Computed values

When OSc (P63/mmc, hexagonal) is calculated with LAK, the mean atomic volume is 11.5 Å³ per atom.

When AlC4Nb6Ru (P-6m2, hexagonal) is calculated with DFT (r2SCAN), the formation energy is -0.59 eV/atom.

We ran DFT-LDA on BaInO3 (Pm-3m) and found that its mean atomic volume is 14.3 Å³ per atom.

We ran DFT (r2SCAN) on AuBaSiZn2 (I4mm, tetragonal) and found that its mean atomic volume is 21.4 Å³ per atom.

When Al5Ni2Ru3 (P4/mmm, tetragonal) is calculated with DFT (r2SCAN), the mean atomic volume is 12.7 Å³ per atom.

We ran hybrid DFT (HSE06) on NiPt (R-3m, rhombohedral) (biaxially strained by +1% in the (11-20) plane) and found that its mean atomic volume is 13.8 Å³ per atom.

We ran MACE-MPA-0 (machine-learned potential) on B2GeO3S3Zr (P1, triclinic) and found that its softest optical mode frequency at q = 0 (negative if unstable) is 54.30 cm-1.

We ran MACE-MPA-0 (machine-learned potential) on AgCu2Ir (Pmmm, orthorhombic) and found that its formation energy is 0.19 eV/atom.

When SiZn2 (Fm-3m, cubic) is calculated with PET-MAD-S 1.6 (machine-learned potential), the Voigt–Reuss–Hill shear modulus is 25.37 GPa, the E_Hill is 68.20 GPa, the elastic stiffness coefficient c11 is 97.34 GPa, the elastic stiffness coefficient c12 is 60.84 GPa, the elastic stiffness coefficient c44 is 31.63 GPa and the Voigt-Reuss-Hill Poisson ratio ν_VRH is 0.344.

We ran hybrid DFT (HSE06) on CsPdRbS2 (Imm2, orthorhombic) and found that its computed electronic band gap is 2.22 eV.

We ran hybrid DFT (HSE06) on AsCdLaO (P4/nmm, tetragonal) (using the LaZnAsO cell parameters) (remark: without LO-TO splitting) and found that its maximum zone-center phonon frequency (no LO-TO splitting) is 433 cm-1.

We ran EV93 on ordered Sr0.25Ca0.75O (Pm-3m, cubic) (biaxially strained by +1% in the (001) plane) and found that its average ε∞ is 3.657, its static refractive index n(0) averaged over directions is 1.912 and its ne − no is 0.005.

We ran DFT (PBEsol) on V3AlC2 (P63/mmc) (remark: without LO-TO splitting) and found that its maximum zone-center phonon frequency (no LO-TO splitting) is 705 cm-1.

We ran DFT (PBEsol) on CaGeP2O8 (C2/m) and found that its mean atomic volume is 11.6 Å³ per atom. When CaGeP2O8 (C2/c) is measured, the volume is 11.48 Å³/atom (293 K, diffraction).

We ran DFT (r2SCAN) on BCr (Cmcm, orthorhombic) and found that its formation energy is -0.41 eV/atom. As measured, BCr (Cmcm) has a formation enthalpy of -75.3 kJ/mol (298.15 K).

When Cd2MgO6W (R3, rhombohedral) is calculated with AM05 (remark: doubtful: it includes the strain energy of another functional's geometry), the formation energy is -1.89 eV/atom.